Simulation summary

Compound & Symmetry & Case & Theory & Remark & Result & expt. \\
\hline
Pt3Al & Pm-3m & - & r2SCAN & - & volume 15 Å³/atom & - \\
Cd4CaO5 & P-6m2, #187 & - & r2SCAN & no self-trapped carrier was found & hole self-trapping energy 0.00 eV & - \\
ZrSeCl & Pmmn, #59 & - & r2SCAN+rVV10 & - & volume 24 Å³/atom & - \\
CoB & Pnma, #62 & - & r2SCAN & - & density 7.67 g/cm³; energy above competing phases -126 meV/atom; cohesive energy 5.72 eV/atom; states at Fermi level 0.11 per eV per atom & density 7.25 g/cm³ (291 K) \\
BiSn2Ba & Cm, #8 & - & r2SCAN & - & density 7.26 g/cm³; energy above competing phases 60 meV/atom; cohesive energy 3.21 eV/atom; states at Fermi level 0.46 per eV per atom & - \\
Mg & P4132, #213 & - & r2SCAN+rVV10 & - & volume 23 Å³/atom & Mg (P63/mmc): volume 23.24 Å³/atom (diffraction) \\
Ni5LaGe3 & Cmcm, #63 & - & r2SCAN & - & theoretical band gap 0.0 eV & - \\
Zr2N & P42/mnm & - & r2SCAN & - & surface energy of the lowest termination of the easiest face at the N-rich limit 2.00 J/m² & - \\
Al2SiTe & I-42d & - & the study of doping limits (r2SCAN, against HSE06's band edges) & - & n-type doping limit below the conduction-band bottom 0.059 eV; p-type doping limit above the valence-band top 0.49 eV & - \\
double perovskite WFeCa2O6 & - & - & r2SCANh & - & largest atomic moment 3.44 μB; magnetisation 0.00 T; lead of parallel spins over the best other order -8 meV per magnetic atom & - \\
InNi6Y12 & Im-3, #204 & - & r2SCAN+rVV10 & - & formation energy -0.3 eV/atom & - \\
Th3YN & Pm-3m, #221 & - & r2SCAN & - & volume 26 Å³/atom & - \\
Zn2CdSe3 & Cmc21, #36 & - & r2SCAN+rVV10 & - & volume 24 Å³/atom & - \\
PdAgO2 & Pmmm, #47 & neutral missing O atom, under oxygen-rich conditions & r2SCAN & - & formation energy 1.9 eV & - \\
Ag2SrSiS4 & I222, #23 & - & HSE06 & - & complexity factor of the holes in HSE06 1.1; hole mass in HSE06, in the lightest direction 0.30 mₑ; hole mass in HSE06, in the heaviest direction 0.72 mₑ; least vertical distance from the holes' band to the next, near its edge, in HSE06 1.76 eV; assured complexity factor of the holes in HSE06 1.1; assured density-of-states mass of the holes in HSE06 0.43 mₑ & - \\
Ca12(SO)(O2)5F12 & P1 & - & r2SCAN & - & density 3.13 g/cm³; energy above competing phases 268 meV/atom; cohesive energy 5.09 eV/atom & - \\